Computed values

Gd2Pt5S8 in P-4m2; r2SCAN; largest atomic magnetic moment 6.96 μ_B; magnetic polarization J 0.00 T; magnetic energy difference ΔE = E_other − EFM (lowest-energy other order) -2 meV per magnetic atom
Cs6AlSb3 in P2_1/m; r2SCAN+rVV10; V/N 43.5 A^3/atom; vs measured: volume 44.02 Å³/atom (diffraction)
Tl3MnFeS4 in C2; r2SCAN; density ρ 6.12 g cm⁻³; E_hull (compound itself excluded from the hull) 0 meV atom⁻¹; cohesive energy per atom 3.54 eV per atom
Mn3Rh4As in R-3m; r2SCAN+rVV10; V/N 13.8 A^3/atom
LiO3 in I41md; r2SCAN; density ρ 1.14 g cm⁻³; cohesive energy per atom 3.14 eV per atom
Tl2HfF6 in C2/c; HSE06; calculated VBM–CBM gap 4.65 eV
K2LiCrI6 in P-3m1; r2SCAN+rVV10; density ρ 4.04 g cm⁻³; E_hull (compound itself excluded from the hull) 45 meV atom⁻¹; cohesive energy per atom 2.76 eV per atom
WMn2 in Fd-3m; PBE; bulk modulus K 303 GPa
KCaOs4P4 in P4/mmm; r2SCAN+rVV10; net magnetization 0.00 Bohr magnetons per atom
MnTiO4 in P-42_1m; r2SCAN+U; net magnetization 0.00 Bohr magnetons per atom
Sr2Pb(PO4)2 in R3m; HSE06; calculated minimum direct band gap 5.95 eV
GaVO3 in R3c; PBE; largest atomic magnetic moment 1.52 μ_B; magnetic polarization J 0.46 T; absolute spin polarisation at the Fermi level 100 %; magnetic energy difference ΔE = E_other − EFM (lowest-energy other order) 46 meV per magnetic atom
ordered PI0.5Cl3.5 in Cm; r2SCAN+D4; net magnetization 0.00 Bohr magnetons per atom
YPtHg in P-62m; r2SCAN; shear elastic modulus 27 GPa; tensile modulus 75 GPa
Sr7NbSi2N9 in P2_1/m; r2SCAN; V/N 16.4 A^3/atom
Nb6InSn in F4_132; PBE; ΔEf -0.07 eV per atom
Na3NiO4 in P2/c; r2SCAN+U; V/N 11.1 A^3/atom
NbBr4 (niobium tetrabromide) in C2/m; PBE; calculated minimum direct band gap 0.98 eV
Na4NiPdP4 in C2/m; r2SCAN; density ρ 3.13 g cm⁻³; cohesive energy per atom 3.20 eV per atom
tetragonal YOCl in P4/nmm; G0W0 with spin-orbit coupling; calculated VBM–CBM gap 7.15 eV
K2MgPb in Cmcm; r2SCAN; calculated minimum direct band gap 0.34 eV
BaSiH2 in Pnma; r2SCAN; V/N 18.6 A^3/atom
CoRh2Se4 in Fd-3m, double counting: following, kelvin: 600; PBEsol+DMFT at 600 K; magnetic-ion contribution to the states at the poorer edge of that gap 10 %
Cs2GeSi in C2/c; r2SCAN; ΔEf -0.23 eV per atom